tetragonal CsMg₄SbAs₂ (space group P4/mmm, no. 123) ((100) plane strained biaxially by +2%) was studied in hybrid DFT (HSE06), where its volume per atom equals 30.0 A^3/atom. Within EAM (force field), PtCu5Co4 (space group P3m1) is found to have a volume per atom of 11.8 A^3/atom. orthorhombic Sc₄P₃S (space group Cmmm, no. 65) ((100) plane strained biaxially by +1.6%) was studied in DFT (LDA), where its volume per atom equals 17.7 A^3/atom. tetragonal Sc₆Pd₂Ga₃Sn (space group I4mm, no. 107) was studied in hybrid DFT (HSE06), where its volume per atom equals 19.3 A^3/atom. Within mBEEF, trigonal ScAgSe₂ (space group P-3m1, no. 164) ((10-10) plane strained biaxially by +1.5%) is found to have a volume per atom of 22.6 A^3/atom. Within hybrid DFT (HSE06), monoclinic Ti₂Ni₂SiGe (space group P2₁/m, no. 11) (pressure: 8 GPa) is found to have a volume per atom of 12.7 A^3/atom. Within DFT (LDA), Ga2Se2Te (space group I41md) (+1.5% biaxial strain in the (001) plane) is found to have a volume per atom of 28.1 A^3/atom. When unstrained Ga2Se2Te (I41md) is measured, the volume is 28.26 Å³/atom (diffraction). Within rVV10, orthorhombic ScGe₃ (space group Cmcm, no. 63) is found to have a volume per atom of 19.3 A^3/atom. tetragonal La₅CoSn (space group P4/mmm, no. 123) ((001) plane strained biaxially by -1.2%) was studied in DFT (PBEsol), where its volume per atom equals 27.6 A^3/atom. rhombohedral MgZn₆Se₅Te₂ (space group R3m, no. 160) was studied in DFT (r2SCAN), where its volume per atom equals 24.9 A^3/atom. Within DFT (PBEsol), YMnFeGe2 (space group I-4m2) (+0.75% biaxial strain in the (001) plane) is found to have a volume per atom of 15.9 A^3/atom. Within hybrid DFT (HSE06), tetragonal MoFeIr₂ (space group P4/mmm, no. 123) (+2.4% axial strain in the [001] direction) is found to have a volume per atom of 13.4 A^3/atom.